| Formula | Space group | System | Functional | Remark | Result | expt. |
|---|---|---|---|---|---|---|
| A-site-ordered BaNdMn2O6 | - | - | OFR2 | doubtful: the cell isn't fully relaxed | calculated band gap 0.00 eV | - |
| Sr2Ba2Mg2P2BiSb | Cm, #8 | - | BLYP | doubtful | me* 0.20 m0 | - |
| rosiaite-type NiSb2O6 | P-31m, #162 | at 3 GPa | LDA | - | largest atomic spin magnetic moment 1.596 μ_B | NiSb2O6 (P42/mnm) at ambient pressure: ordered moment 1.6 μB (for Ni, 1.5 K, neutron powder diffraction) |
| MnAl2Ge | Cmcm | -1.5% biaxial strain in the (010) plane | SCAN+rVV10 | - | density of states within about 0.2 eV of the Fermi energy 0.216 states/eV per atom; spin polarization around the Fermi energy 39.76 %; largest atomic spin magnetic moment 1.097 μ_B | - |
| Mn4P3 | C2/m | at 9 GPa | r2SCAN | - | cell parameter a 12.66 Å; b-axis lattice constant 3.130 Å; lattice parameter c 8.506 Å; mass density 6.256 g/cm3; nearest-neighbor distance averaged over all atoms 2.247 Å; smallest first-neighbour distance of manganese 2.190 Å | - |
| FeCo3Ru4Ni6 | Pm, #6 | - | HSE06 | doubtful: the cell isn't fully relaxed | calculated band gap 0.00 eV | - |
| GaO | P4_12_12, #92 | - | r2SCAN | - | bulk modulus K 103 GPa | - |
| Ge4RuP4 | P1, #1 | -2.25% [100] uniaxial strain, lateral dimensions fixed | B3LYP | - | calculated band gap 2.44 eV | - |
| Mn3FePt2 | P4/mmm, #123 | - | LDA | - | net spin moment 1.74 μ_B/atom | - |
| Ag2MgI4 | Cmmm, #65 | - | vdW-DF2 | - | Debye temperature from elastic constants 146.8 K | - |
| WInO4 | P-3m1 | -2% biaxial strain in the (10-10) plane | HSE06 | - | lattice parameter c 7.420 Å; mass density 5.433 g/cm3; nearest-neighbor distance averaged over all atoms 1.893 Å; smallest first-neighbour distance of tungsten 1.736 Å; longest W–X distance (X = first-shell neighbor) 1.793 Å; out-of-plane strain ε⊥ for the (10-10) orientation 1.330 % | - |
| TiPd2NiGe2 | P-4m2, #115 | - | r2SCAN | - | mass density 8.517 g/cm3; nearest-neighbor distance averaged over all atoms 2.570 Å; cell parameter a 3.750 Å; lattice parameter c 6.441 Å; average Ti-site bond length (12 nearest neighbors) 2.688 Å | - |